Within DFT-HSE06, monoclinic BaAg2SnS2Se2 [#5] (+1% biaxial strain in the (001) plane) (remark: without LO-TO splitting) is found to have a highest-frequency Γ mode without LO–TO splitting of 346 cm^-1.
hexagonal PdAgN2 [#194] was studied in DFT-PBEsol (remark: without LO-TO splitting), where its highest-frequency Γ mode without LO–TO splitting equals 682 cm^-1.
Within rVV10, monoclinic TaB2F8 [#12] (remark: without LO-TO splitting) is found to have a highest-frequency Γ mode without LO–TO splitting of 1213 cm^-1.
Within DFT-HSE06, monoclinic Ta2Cu [#11] (remark: without LO-TO splitting) is found to have a highest-frequency Γ mode without LO–TO splitting of 208 cm^-1.
Within MACE-MPA-0 (machine-learned potential), trigonal CGe4Si [#156] (remark: without LO-TO splitting) is found to have a highest-frequency Γ mode without LO–TO splitting of 507 cm^-1.
Within DFT-r2SCAN, cubic Sr2FeTaO6 [#225] (remark: not the ground state; without LO-TO splitting) is found to have a highest-frequency Γ mode without LO–TO splitting of 861 cm^-1.
Within rev-vdW-DF2, 1T-TiTe2 [P-3m1] (remark: without LO-TO splitting) is found to have a highest-frequency Γ mode without LO–TO splitting of 268 cm^-1.
tetragonal AgCuMgSnTe4 [#82] (+1% uniaxial strain along [001]) was studied in DFT-PBEsol (remark: without LO-TO splitting), where its highest-frequency Γ mode without LO–TO splitting equals 254 cm^-1.
Pd2Te [P63/mmc] was studied in MACE-MPA-0 (machine-learned potential) (remark: without LO-TO splitting), where its highest-frequency Γ mode without LO–TO splitting equals 176 cm^-1.
Within vdW-DF3-opt2, rhombohedral CaHOF [#160] (-0.8% biaxial strain in the (0001) plane) (remark: without LO-TO splitting) is found to have a highest-frequency Γ mode without LO–TO splitting of 3491 cm^-1.
zinc-blende aluminum antimonide (-1% uniaxial strain along [111]) was studied in DFT-r2SCAN (remark: without LO-TO splitting), where its highest-frequency Γ mode without LO–TO splitting equals 320 cm^-1. Measurements on unstrained AlSb (F-43m) find a highest zone-centre phonon of 319 cm⁻¹ (infrared reststrahlen reflectivity).
Within SevenNet-l3i5 (machine-learned potential), RbF2 [I4/mmm] (+1% uniaxial strain along [100]) (remark: without LO-TO splitting) is found to have a highest-frequency Γ mode without LO–TO splitting of 430 cm^-1.